{"formula": "ordered Zr0.75Ti0.25N", "sg": "Pm-3m", "xc": "PET-OMat-S (machine-learned potential)", "volume per atom [A^3/atom]": 11.6}
{"formula": "HfMoC2", "sg": "P-4m2", "xc": "vdW-DF-cx", "density of states within about 0.2 eV of the Fermi energy [states/eV per atom]": 0.504, "⟨v_F⟩ [10⁵ m/s]": 3.882}
{"formula": "WRuCuAl5", "sg": "P4/mmm", "xc": "PBEsol", "elastic stiffness coefficient c44 [GPa]": 110.0, "Voigt-Reuss-Hill Poisson ratio ν_VRH": 0.245, "longitudinal wave speed c_L in a polycrystal [km/s]": 6.450, "polycrystalline transverse sound velocity [km/s]": 3.749, "Debye temperature (elastic) [K]": 513.6}
{"formula": "GeSiC2", "sg": "P-4m2", "xc": "PBE", "effective mass of electrons [mₑ]": 0.31}
{"formula": "magnesium telluride", "sg": "Fm-3m", "xc": "PBE", "Voigt-Reuss-Hill Poisson ratio ν_VRH": 0.225, "longitudinal wave speed c_L in a polycrystal [km/s]": 4.312, "polycrystalline transverse sound velocity [km/s]": 2.568, "Debye temperature (elastic) [K]": 283.3}
{"formula": "NbRuSi", "sg": "F-43m", "case": "on the lattice of VRuSi", "xc": "r2SCAN", "density of states within about 0.2 eV of the Fermi energy [states/eV per atom]": 1.019, "⟨v_F⟩ [10⁵ m/s]": 3.699, "orientationally averaged unscreened plasma frequency [eV]": 5.345, "orientation-averaged ρλ product [10⁻¹⁶ Ω m²]": 7.118}
{"formula": "Cs3RbI4", "sg": "Pm-3m", "xc": "PBEsol", "polycrystalline transverse sound velocity [km/s]": 1.108, "Debye temperature (elastic) [K]": 97.34}
{"formula": "SrSi2", "sg": "P6/mmm", "xc": "PBEsol", "density of states within about 0.2 eV of the Fermi energy [states/eV per atom]": 0.566, "⟨v_F⟩ [10⁵ m/s]": 6.253, "orientationally averaged unscreened plasma frequency [eV]": 5.663, "ω_p (basal plane) [eV]": 6.474, "bare c-axis plasma frequency ω_p,c [eV]": 3.518, "orientation-averaged ρλ product [10⁻¹⁶ Ω m²]": 10.77}
{"formula": "AuCu I", "xc": "vdW-DF-cx", "calculated band gap [eV]": 0.00}
{"formula": "low quartz (silicon(IV) oxide)", "xc": "PBEsol", "remark": "without LO-TO splitting", "ω_max(Γ) [cm^-1]": 1138, "measured": "highest zone-centre phonon 1157 cm⁻¹ (1.5 K, infrared reflectivity fit)"}
{"formula": "MoSi2-type Ti2Pd", "xc": "revPBE", "volume per atom [A^3/atom]": 16.5, "measured": "volume 16.00 Å³/atom (diffraction)"}
{"formula": "Na2O", "sg": "Fm-3m", "xc": "PET-OMAD-S (machine-learned potential)", "bulk modulus B_0 [GPa]": 49, "measured": "bulk modulus 55.6 GPa (synchrotron powder X-ray diffraction in a diamond anvil cell)"}